Computed values

When In4GaAl2As7 [R3m] is calculated with MACE-MPA-0 (machine-learned potential), the atomic volume is 26.9 Å3/atom.
When Ag₄ClI₃ [P3m1] (+2% [112̄0] uniaxial strain) is calculated with PET-MAD-S 1.6+D3(BJ) (machine-learned potential), the atomic volume is 30.2 Å3/atom.
When O₆Si₂Ti [C2] is calculated with SevenNet-l3i5 (machine-learned potential), the atomic volume is 15.5 Å3/atom.
When Al₄AuCu [I422] (+1% [001] uniaxial strain) is calculated with MACE-MPA-0 (machine-learned potential), the atomic volume is 16.4 Å3/atom.
When SSeZn₂ [P3m1] (biaxial ε∥ = -2.4%, (0001) plane) is calculated with r²SCAN, the atomic volume is 20.4 Å3/atom.
As measured, SiC (R3m) has a volume of 10.33 Å³/atom (diffraction). We ran non-SCC DFTB (tight binding) on 4H-carborundum (initial space group P63mc, form 2) and found that its atomic volume is 10.5 Å3/atom.
When SiS2 (Ibam) at ambient pressure is measured, the volume is 24.96 Å³/atom (diffraction). When orthorhombic silicon(IV) sulfide (at p = 2 GPa) is calculated with PBE+D3(BJ), the atomic volume is 21.3 Å3/atom.
When HLaO [Fddd] (at p = 12 GPa) is calculated with PET-MAD-S 1.6 (machine-learned potential), the atomic volume is 15.4 Å3/atom.
When Zn2NBr [Pnma] is calculated with MACE-MPA-0+D3(BJ) (machine-learned potential), the atomic volume is 18.1 Å3/atom.
Measurements on Ag2InLi (Fm-3m) find a volume of 17.72 Å³/atom (diffraction). We ran PET-MAD-S 1.6 (machine-learned potential) on Heusler Ag₂InLi and found that its atomic volume is 17.9 Å3/atom.
When unstrained S3TaTl (Pnma) is measured, the volume is 22.97 Å³/atom (diffraction). We ran PET-OMat-S (machine-learned potential) on S₃TaTl [Pnma] (+1.5% [100] uniaxial strain) and found that its atomic volume is 24.8 Å3/atom.
We ran MACE-MPA-0 (machine-learned potential) on La2MgPb [P63/mmc] and found that its atomic volume is 31.8 Å3/atom.
We ran GGA-PBE on HfSe₄Ti [P4̄m2] and found that its atomic volume is 22.8 Å3/atom.
We ran PET-OMat-S (machine-learned potential) on Ru2B3C [Pmn21] and found that its atomic volume is 8.8 Å3/atom.
We ran GGA-PBE on TiNbS4 [Cmmm] and found that its atomic volume is 20.2 Å3/atom.
We ran Tersoff (force field) on zinc-blende GeSi [F4̄3m] (biaxial ε∥ = -0.8%, (001) plane) and found that its atomic volume is 21.1 Å3/atom.
When CN₂Nb₂Ta [C2/m] (at p = 8 GPa) is calculated with GGA-PBEsol, the atomic volume is 10.5 Å3/atom.
We ran GGA-PBEsol on HfSi₂Ti [P2₁/m] and found that its atomic volume is 15.8 Å3/atom.
When GeO₈SiSn₂ [Cmmm] is calculated with MACE-MPA-0 (machine-learned potential), the atomic volume is 10.6 Å3/atom.
When MoPtS₄ [P6̄m2] is calculated with rev-vdW-DF2, the atomic volume is 18.8 Å3/atom.
When TaVSe5 [I4mm] is calculated with PET-OMAD-S (machine-learned potential), the atomic volume is 35.9 Å3/atom.
When perovskite calcium manganate [Pnma] is calculated with MACE-MPA-0 (machine-learned potential) (remark: not the ground state), the atomic volume is 10.9 Å3/atom.
When AsGaIn₂Li₄ [R3̄m] (-0.8% [112̄0] uniaxial strain) is calculated with GGA-PBEsol, the atomic volume is 17.2 Å3/atom.
We ran PET-MAD-S 1.6 (machine-learned potential) on C₂SiTi [P6₃mc] and found that its atomic volume is 11.7 Å3/atom.
We ran GGA-PBEsol on HfN₂W [P3m1] and found that its atomic volume is 12.9 Å3/atom.
We ran rSCAN on MoTi [Cmmm] and found that its atomic volume is 15.8 Å3/atom.
When Cd₃S₂Se₂Zn [R3m] is calculated with GGA-PBEsol, the atomic volume is 25.0 Å3/atom.
When AlAsGaN [P3m1] (+1.5% [11̄00] uniaxial strain) is calculated with PET-OMat-S (machine-learned potential), the atomic volume is 17.2 Å3/atom.
When Pb3SnTe4 [P4/mmm] (-2.4% biaxial strain in the (001) plane) is calculated with GGA-PBE, the atomic volume is 33.2 Å3/atom.
We ran GGA-PBEsol on FH₂Tl [P4/mmm] and found that its atomic volume is 16.3 Å3/atom.
We ran SevenNet-l3i5 (machine-learned potential) on CuNi [P6̄m2] and found that its atomic volume is 11.2 Å3/atom.
When Pb₃Se₄Sn [Cmmm] (biaxial ε∥ = -0.75%, (001) plane) is calculated with GFN1-xTB (tight binding), the atomic volume is 24.7 Å3/atom.